Calculated properties

crystal; symmetry; case; method; remark; result; measured
hafnium vanadium sulfide (HfVS4); -; atomically thin sheet; PBEsol; -; "D(E) averaged from about 0.2 eV below to about 0.2 eV above E_F 0.470 states/eV per atom; degree of spin polarisation around E_F 80.82 %; maximum site-projected spin moment 0.964 μ_B"; -
Sn2GeC; Pmm2; -; PBEsol; doubtful; "D(E) averaged from about 0.2 eV below to about 0.2 eV above E_F 0.350 states/eV per atom; ⟨v_F⟩ 6.689 10⁵ m/s"; -
NbGeSb; P4/nmm; under uniaxial strain of +3% in the [110] direction, other dimensions fixed; AM05; -; D(E) averaged from about 0.2 eV below to about 0.2 eV above E_F 0.295 states/eV per atom; -
TaMoIrCo5 intermetallic; Amm2; (001)-plane biaxial strain: +3%, cell clamped out of plane; PBE; -; "D(E) averaged from about 0.2 eV below to about 0.2 eV above E_F 0.811 states/eV per atom; degree of spin polarisation around E_F -8.93 %; maximum site-projected spin moment 0.878 μ_B; strain energy per atom 37.30 meV/atom; mean biaxial stress (tension positive) 15.27 GPa"; -
La; Im-3m; -; LAK; -; "D(E) averaged from about 0.2 eV below to about 0.2 eV above E_F 2.699 states/eV per atom; ⟨v_F⟩ 2.850 10⁵ m/s"; -
ordered Ta0.5Nb0.5C; P-6m2; P = 20 GPa; PBEsol; -; "D(E) averaged from about 0.2 eV below to about 0.2 eV above E_F 0.412 states/eV per atom; ⟨v_F⟩ 6.327 10⁵ m/s"; -
Mg3La intermetallic; Fm-3m; -; PBEsol+SOC; -; "D(E) averaged from about 0.2 eV below to about 0.2 eV above E_F 0.536 states/eV per atom; ⟨v_F⟩ 5.266 10⁵ m/s"; -
TiW intermetallic; P4/mmm; -; r2SCAN; -; "D(E) averaged from about 0.2 eV below to about 0.2 eV above E_F 0.861 states/eV per atom; ⟨v_F⟩ 5.092 10⁵ m/s; degree of spin polarisation around E_F 2.32 %; maximum site-projected spin moment 0.517 μ_B"; -
Li5In4 intermetallic; P-3m1; under uniaxial strain of +2.4% in the [11-20] direction; PBEsol; -; "D(E) averaged from about 0.2 eV below to about 0.2 eV above E_F 0.170 states/eV per atom; strain energy per atom 1.888 meV/atom; uniaxial stress (tension positive) 1.510 GPa"; -
PtCu2; C2/m; +3% biaxial strain in the (001) plane; PBE; -; "D(E) averaged from about 0.2 eV below to about 0.2 eV above E_F 0.435 states/eV per atom; strain energy per atom 16.95 meV/atom; mean biaxial stress (tension positive) 6.840 GPa"; -
epsilon-Ti2N; P42/mnm; -; LDA; -; D(E) averaged from about 0.2 eV below to about 0.2 eV above E_F 0.474 states/eV per atom; -
tantalum tungsten carbide (Ta3WC4); Pmmm; -; vdW-DF-cx; -; D(E) averaged from about 0.2 eV below to about 0.2 eV above E_F 0.358 states/eV per atom; -
CsCl-type AlRu; -; -; PBE; -; "D(E) averaged from about 0.2 eV below to about 0.2 eV above E_F 0.829 states/eV per atom; Voigt–Reuss–Hill shear modulus 107.9 GPa; aggregate Young's modulus Y (VRH) 275.0 GPa; c11 316.0 GPa; c12 146.1 GPa; c44 126.7 GPa"; shear modulus = 106 GPa (polycrystal, experimental column of Table 8), Young's modulus = 267 GPa
Mn2FeNi3 intermetallic; Pmmm; under uniaxial strain of -3% in the [100] direction; r2SCAN; -; "D(E) averaged from about 0.2 eV below to about 0.2 eV above E_F 0.748 states/eV per atom; degree of spin polarisation around E_F -30.52 %; maximum site-projected spin moment 3.266 μ_B"; -
hexagonal Pt2Si; -; -; PBE; -; D(E) averaged from about 0.2 eV below to about 0.2 eV above E_F 0.209 states/eV per atom; -
niobium molybdenum arsenide (NbMo3As4); Pm; +1% biaxial strain parallel to (001); PW91; -; D(E) averaged from about 0.2 eV below to about 0.2 eV above E_F 0.555 states/eV per atom; -